{"formula": "monoclinic Sn2O3 (ditin trioxide)", "sg": "C2/m", "case": "(001) plane strained biaxially by -1%", "xc": "GW (G0W0 from PBEsol)", "calculated band-gap energy [eV]": 2.18}
{"formula": "tetragonal AuCd", "sg": "P4/mmm", "xc": "HSE03+SOC", "calculated band-gap energy [eV]": 0.00}
{"formula": "monoclinic YSi (yttrium monosilicide)", "sg": "P21/m", "xc": "GGA-PBEsol", "calculated band-gap energy [eV]": 0.00, "expt.": "YSi (Cmcm): band gap = 0 eV (metallic, no gap)"}
{"formula": "Mg2PbGeP4", "sg": "I-4", "case": "on the lattice of Mg2PbGeAs4", "xc": "BLYP", "remark": "doubtful: the gap is so narrow that the bands may be crossed or inverted", "calculated band-gap energy [eV]": 0.10}
{"formula": "orthorhombic YTiNO2", "sg": "I212121", "xc": "HSE", "calculated band-gap energy [eV]": 2.49}
{"formula": "tetragonal Nb2OsNiSn2", "sg": "I-42d", "xc": "HSE", "calculated band-gap energy [eV]": 0.60}
{"formula": "orthorhombic ordered CaTe0.2Se0.8", "sg": "Immm", "case": "under an applied pressure of 1.5 GPa", "xc": "HSE", "calculated band-gap energy [eV]": 2.53}
{"formula": "tetragonal Au3PtGa4", "sg": "P4/mmm", "xc": "HISS+SOC", "calculated band-gap energy [eV]": 0.00}
{"formula": "tetragonal CuSiP2", "sg": "I-42d", "xc": "HSE03", "calculated band-gap energy [eV]": 0.00}
{"formula": "tetragonal Hf2ZnCu", "sg": "P4/mmm", "xc": "HSE", "calculated band-gap energy [eV]": 0.00}
{"formula": "rhombohedral In2Al5Sb4As3", "sg": "R3m", "case": "under an applied pressure of 1 GPa", "xc": "GGA-PBEsol", "calculated band-gap energy [eV]": 0.36}
{"formula": "B1 scandium monosulphide", "case": "-1.5% [001] uniaxial strain", "xc": "rev-vdW-DF2", "calculated band-gap energy [eV]": 0.00, "expt.": "unstrained ScS (Fm-3m): band gap = 0 eV (metallic, no gap)"}
{"formula": "tetragonal ordered Ba2Sb0.5As0.5", "sg": "P4/mmm", "xc": "r²SCAN+SOC", "calculated band-gap energy [eV]": 0.00}
{"formula": "monoclinic CaClI", "sg": "C2/m", "xc": "r²SCAN+D3(BJ)", "calculated band-gap energy [eV]": 4.59}
{"formula": "cubic Cu2In", "sg": "Fd-3m", "xc": "WC", "calculated band-gap energy [eV]": 0.00}
{"formula": "orthorhombic Sc2ZrN3", "sg": "Immm", "case": "-0.5% [010] uniaxial strain", "xc": "HSE", "calculated band-gap energy [eV]": 0.00}